Q: What does DFT (PBE) give for MnSnBa₂O₆ in P4/mmm (remark: not the ground state)?
A: The volume per atom is 13.4 Å³/atom.

Task: estimate the DFT (PBE) result for ordered PtGe₀.₅Si₀.₅ in Pmn2₁ ((010) in-plane biaxial strain of +1%).
Answer: volume per atom 16.3 Å³/atom

Q: What does MACE-MPA-0 (machine-learned potential) give for ZnBeS₂ in P6̄m2?
A: The volume per atom is 17.8 Å³/atom.

Q: What does DFT (PBE) give for CuZnH3 in Pm-3m (at 6 GPa)?
A: The volume per atom is 8.1 Å³/atom.

Q: What does DFT-LDA give for ordered GaTe₀.₅Se₀.₅ in P6̄m2 (at a pressure of 8 GPa)?
A: The volume per atom is 22.7 Å³/atom.

Q: What does PET-OMat-S (machine-learned potential) give for MoW₂Nb in Pmmm ((001) in-plane biaxial strain of -0.5%)?
A: The volume per atom is 16.4 Å³/atom.

Task: estimate the GFN1-xTB (tight binding) result for AlB₅As₆ in Amm2.
Answer: volume per atom 17.4 Å³/atom

Q: What does MACE-MPA-0 (machine-learned potential) give for Ni₃PdGe₂Si₂ in Pm?
A: The volume per atom is 13.5 Å³/atom.

Task: estimate the PET-OMat-S (machine-learned potential) result for TiZr₂HfSi₄ in Pm (ε_[001] = +2%, uniaxial).
Answer: volume per atom 17.1 Å³/atom

Q: What does MACE-MPA-0 (machine-learned potential) give for Al₂GaInO₆ in Cm?
A: The volume per atom is 11.2 Å³/atom.

Q: What does DFT (PBE) give for AuCsSe in Cmcm?
A: The volume per atom is 39.5 Å³/atom.
As measured, it has a volume of 35.34 Å³/atom (diffraction).

Q: What does MACE-MPA-0 (machine-learned potential) give for PdNi6 in R-3?
A: The volume per atom is 11.6 Å³/atom.

Task: estimate the GFN1-xTB (tight binding) result for AlGa₄PAs₄ in Cm.
Answer: volume per atom 23.2 Å³/atom

Q: What does DFT-LDA give for rhombohedral germanium telluride ((0001) in-plane biaxial strain of -0.8%)?
A: The volume per atom is 25.8 Å³/atom.
Measurements on unstrained GeTe (Fm-3m) find a volume of 26.81 Å³/atom (diffraction).

Task: estimate the DFT (PBEsol) result for TiSn₂Pb₃O₉ in Pm.
Answer: volume per atom 13.4 Å³/atom

Task: estimate the vdW-DF result for Ag in Fm-3m.
Answer: volume per atom 19.2 Å³/atom
Experiment gives it a volume of 17.05 Å³/atom (293 K, diffraction).

Q: What does PET-OMAD-S (machine-learned potential) give for HfZrN2 in R-3m (-0.75% biaxial strain in the (0001) plane)?
A: The volume per atom is 11.5 Å³/atom.

Q: What does AM05 give for SnTiCa₂O₆ in Fm3̄m?
A: The volume per atom is 12.4 Å³/atom.

Task: estimate the PBE+D3(BJ) result for ordered Ga₀.₅Al₀.₅As in P3m1.
Answer: volume per atom 23.0 Å³/atom

Task: estimate the PBE+D3(BJ) result for Au₂Na₄CTe in Amm2.
Answer: volume per atom 22.9 Å³/atom

Q: What does r²SCAN+SOC give for Ba₃P in P6₃/mcm (at a pressure of 6 GPa)?
A: The volume per atom is 33.6 Å³/atom.

Task: estimate the r2SCAN meta-GGA result for GaAlAsBi in Pmm2 (ε_[001] = -1%, uniaxial).
Answer: volume per atom 27.1 Å³/atom

Task: estimate the DFT (PBEsol) result for In₃As₂Sb in Imm2.
Answer: volume per atom 30.1 Å³/atom

Task: estimate the r2SCAN meta-GGA result for ordered Ge₀.₄₃₇₅Si₀.₅₆₂₅ in P3m1.
Answer: volume per atom 21.2 Å³/atom